Computed values

* PbAs (space group C2/m): SCAN+rVV10 electronic DOS in a window of about ±0.4 eV centered on the Fermi energy 0.195 states/eV per atom
* Ti6C3S2 (space group C2/m), +2% biaxial strain in the (100) plane: DFT-PBEsol electronic DOS in a window of about ±0.4 eV centered on the Fermi energy 0.514 states/eV per atom, ΔE vs. the undeformed cell 8.818 meV/atom, mean in-plane stress (negative in compression) 5.397 GPa
* MgZrCoRh (space group P-42m): r2SCAN+rVV10 electronic DOS in a window of about ±0.4 eV centered on the Fermi energy 0.372 states/eV per atom
* TiFe2In (space group P4/mmm), spins parallel: DFT-PBEsol electronic DOS in a window of about ±0.4 eV centered on the Fermi energy 1.075 states/eV per atom, spin polarization near EF -43.57 %, maximum local spin moment 0.508 Bohr magnetons
* NbGa12 (space group Im-3): DFT (LDA) electronic DOS in a window of about ±0.4 eV centered on the Fermi energy 0.427 states/eV per atom
* MnB2 (space group P6/mmm), +2.4% uniaxial strain along [0001], other dimensions held: DFT-HSE06 electronic DOS in a window of about ±0.4 eV centered on the Fermi energy 0.065 states/eV per atom, maximum local spin moment 3.354 Bohr magnetons [measured: unstrained MnB2 (P6/mmm): ordered moment 2.6 μB (powder, for Mn, neutron diffraction)]
* RuCo2PtRh2Al6 (space group Pmm2): DFT-HSE06 electronic DOS in a window of about ±0.4 eV centered on the Fermi energy 0.233 states/eV per atom
* Sn8GePb7 (space group P-4), pressure: 1 GPa: AM05 electronic DOS in a window of about ±0.4 eV centered on the Fermi energy 0.176 states/eV per atom
* Ta2TiWCo8 (space group P-4m2): DFT-PBEsol electronic DOS in a window of about ±0.4 eV centered on the Fermi energy 1.462 states/eV per atom, spin polarization near EF -11.16 %, maximum local spin moment 0.370 Bohr magnetons
* Au3GeS4 (space group Pmn2_1): r2SCAN-L electronic DOS in a window of about ±0.4 eV centered on the Fermi energy 0.493 states/eV per atom
* Hf7Rh6 (space group R-3m): DFT-PBEsol electronic DOS in a window of about ±0.4 eV centered on the Fermi energy 0.794 states/eV per atom
* Ni3Pd6Sn2Bi (space group P3m1): DFT-PBEsol electronic DOS in a window of about ±0.4 eV centered on the Fermi energy 0.688 states/eV per atom
* PtTiNb2S8 (space group P3m1), at 1.5 GPa: optB88-vdW electronic DOS in a window of about ±0.4 eV centered on the Fermi energy 0.381 states/eV per atom
* filled skutterudite CaFe4Sb12: DFT-r2SCAN (remark: doubtful: the average over energy may be far from the value at the Fermi level itself, and can even change the other way) electronic DOS in a window of about ±0.4 eV centered on the Fermi energy 0.422 states/eV per atom
* Nb4TiC3 (space group P6_3/mmc), pressure: 4 GPa: DFT-r2SCAN electronic DOS in a window of about ±0.4 eV centered on the Fermi energy 0.616 states/eV per atom
* TaPt3Se8 (space group C2/m), +1.6% [001] uniaxial strain: HSE06+D3(BJ) electronic DOS in a window of about ±0.4 eV centered on the Fermi energy 0.236 states/eV per atom, ΔE vs. the undeformed cell 1.751 meV/atom, tension-positive uniaxial stress 1.722 GPa